Calculated properties

Within r2SCAN, BeHfN2 (P3m1, trigonal) is found to have an ε∞ (r2SCAN) of 6.92.
Within PBEsol, Ca5Tm10H4O10F16 (P-3m1, trigonal) is found to have a crystallographic density Dx of 7.00 g/cc and an energy above the lowest-energy combination of other phases of 42 meV per atom.
YRh3Ga2 (Imma, orthorhombic) was studied in r2SCAN, where its room-temperature resistivity equals 21.4 μΩ·cm.
Within HSE06, Cu2ZnSiSeS3 (Cm, monoclinic) is found to have a magnetic moment per atom of 0.00 μB/atom.
Within r2SCAN, Lu5Co3 (P4/ncc, tetragonal) is found to have a max. atomic moment of 1.01 μ_B, a saturation magnetization of 0.00 T, an abs(P(EF)) of 0.00 % and a lowest energy among non-FM spin configurations, referenced to FM of -22 meV per magnetic atom.
VCr3Si (R3m, rhombohedral) was studied in r2SCAN, where its crystallographic density Dx equals 6.31 g/cc, its energy above the lowest-energy combination of other phases equals 13 meV per atom and its cohesive energy per atom equals 4.22 eV/atom.
Within strained cells' levels (r2SCAN, without spin-orbit coupling), ordered Li3HfZr2.5Ti0.5Ni4In3Pb (Cm, monoclinic) (temperature: 300, bands: hse06, carriers: electrons, doping: 19) is found to have a conduction-band deformation potential of 0.2 eV.
Within r2SCAN, Sc3O4 (I-43m, cubic) is found to have a shear modulus of 62 GPa and a Young's modulus of 158 GPa.
Within r2SCAN+rVV10, the (10-10) facet of Ba6CoSc2Ta3O18 (P-3m1, trigonal) (spin-paired calculation) is found to have a surface energy γ of 1.69 J/m2.
Na4WO5 (P21/c) (temperature: 300) was studied in Boltzmann equation in PET-MAD, on a structure that the potential relaxed and DFT didn't, where its coherence (tunnelling) conductivity normalised to total κL at 300 K (BTE, MLIP force constants) equals 19.66 %, its 4ph share of the total scattering rate of heat-carrying phonons at 300 K (phonon BTE with an ML potential) equals 8.5 %, its thermal-conductivity-weighted median phonon mean free path at 300 K from the BTE with a machine-learning interatomic potential equals 20.5 nm, its lattice thermal conductivity κa at 300 K (Boltzmann transport, ML potential) equals 2.09 W/mK, its κ_lat along the b axis at 300 K from the phonon Boltzmann equation with a machine-learned potential equals 2.64 W/mK and its κL,c(300 K) from MLIP + phonon BTE equals 2.38 W/mK.
Within r2SCAN+rVV10, tin(II) sulfide (SnS) (R3m, rhombohedral) is found to have a shear modulus of 23 GPa and a Young's modulus of 57 GPa. In experiments on SnS (Pnma), the shear modulus is 23.1 GPa (at room temperature, from the speeds of sound, on a sintered polycrystal) and the Young's modulus is 39.6 GPa (ultrasonic pulse echo).
The (331) facet of Heusler ScCu2Al was studied in PBEsol, where its surface energy γ equals 1.73 J/m2.